{"compound": "ZrSSe", "space_group": "P3m1, No. 156", "method": "PBE+D3(BJ)", "cell volume per atom [Å³/atom]": 22.9}
{"compound": "IrCo7", "space_group": "Fmmm", "method": "vdW-DF-cx", "cell volume per atom [Å³/atom]": 11.0}
{"compound": "Sn2Au7Rb4", "space_group": "R-3m, No. 166", "system": "[0001] axis strained uniaxially by +1.5%", "observed": "unstrained Sn2Au7Rb4 (R-3m): volume 29.88 Å³/atom (diffraction)", "method": "PET-OMat-S (machine-learned potential)", "cell volume per atom [Å³/atom]": 32.0}
{"compound": "NiPtZrSi2", "space_group": "I-4m2, No. 119", "method": "MACE-MPA-0 (machine-learned potential)", "cell volume per atom [Å³/atom]": 14.8}
{"compound": "GeBi2SeTe3", "space_group": "Imm2, No. 44", "method": "AM05", "cell volume per atom [Å³/atom]": 32.4}
{"compound": "WS3", "space_group": "P6/mmm, No. 191", "method": "LDA", "cell volume per atom [Å³/atom]": 26.8}
{"compound": "Ge3N4", "space_group": "I-43d, No. 220", "method": "PBE+rVV10L", "cell volume per atom [Å³/atom]": 11.5}
{"compound": "InAl5As6", "space_group": "Pmm2", "method": "GFN1-xTB (tight binding)", "cell volume per atom [Å³/atom]": 22.3}
{"compound": "Ag3MnF6", "space_group": "R-3", "method": "PBE+U", "cell volume per atom [Å³/atom]": 15.9}
{"compound": "GeSi3O8", "space_group": "P312, No. 149", "system": "P312 ordered phase, 38% dissimilar pairs", "method": "PBEsol", "cell volume per atom [Å³/atom]": 16.3}
{"compound": "Bi2Ru2Ba", "space_group": "I4/mmm, No. 139", "method": "revPBE", "cell volume per atom [Å³/atom]": 27.5}
{"compound": "Ta2LiKO6", "space_group": "R3, No. 146", "system": "under an applied pressure of 9 GPa", "method": "PBE", "cell volume per atom [Å³/atom]": 11.7}
{"compound": "InAgI4", "space_group": "R-3m, No. 166", "method": "PBE+D3(BJ)", "cell volume per atom [Å³/atom]": 33.4}
{"compound": "NiAs-type BaO", "space_group": "P6_3/mmc, No. 194", "system": "[1-100] axis strained uniaxially by -2.4%", "method": "vdW-DF", "cell volume per atom [Å³/atom]": 21.5}
{"compound": "ZnCdMg2O4", "space_group": "P3m1, No. 156", "system": "biaxially strained by +1.2% in the (11-20) plane", "method": "PBE", "cell volume per atom [Å³/atom]": 13.5}
{"compound": "cubic perovskite ZrBaO3", "system": "under an applied pressure of 12 GPa", "observed": "ZrBaO3 (Pm-3m) at ambient pressure: volume 14.73 Å³/atom (diffraction)", "method": "PBE", "cell volume per atom [Å³/atom]": 14.1}
{"compound": "Ta2MoReS8", "space_group": "Cm", "method": "PBE+D3(BJ)", "cell volume per atom [Å³/atom]": 17.7}
{"compound": "β-pyrochlore Os2RbO6", "system": "[001] axis strained uniaxially by +3%", "observed": "unstrained Os2RbO6 (Fd-3m): volume 14.34 Å³/atom (2 K, diffraction)", "method": "PET-MAD-S 1.6 (machine-learned potential)", "cell volume per atom [Å³/atom]": 14.5}
{"compound": "wittichenite (BiCu3S3)", "system": "biaxially strained by -3.6% in the (100) plane", "observed": "unstrained BiCu3S3 (P212121): volume 19.26 Å³/atom (diffraction)", "method": "PET-OMAD-S+D3(BJ) (machine-learned potential)", "cell volume per atom [Å³/atom]": 16.4}
{"compound": "Al4Cu2NiAg", "space_group": "Pmmm, No. 47", "method": "PET-OMat-S (machine-learned potential)", "cell volume per atom [Å³/atom]": 13.8}
{"compound": "LiNa5S6", "space_group": "Amm2", "method": "AM05", "cell volume per atom [Å³/atom]": 22.0}
{"compound": "Se", "space_group": "P3_121, No. 152", "observed": "volume 26.10 Å³/atom (diffraction)", "method": "PBE+D3(BJ)", "cell volume per atom [Å³/atom]": 24.4}
{"compound": "TiSrO3", "space_group": "Amm2, No. 38", "observed": "TiSrO3 (Pm-3m): volume 11.91 Å³/atom (diffraction)", "method": "MACE-MPA-0 (machine-learned potential)", "cell volume per atom [Å³/atom]": 12.4}
{"compound": "GaAlIn3As5", "space_group": "Cm, No. 8", "system": "[010] axis strained uniaxially by +1%", "method": "PET-MAD-S 1.6 (machine-learned potential)", "cell volume per atom [Å³/atom]": 26.2}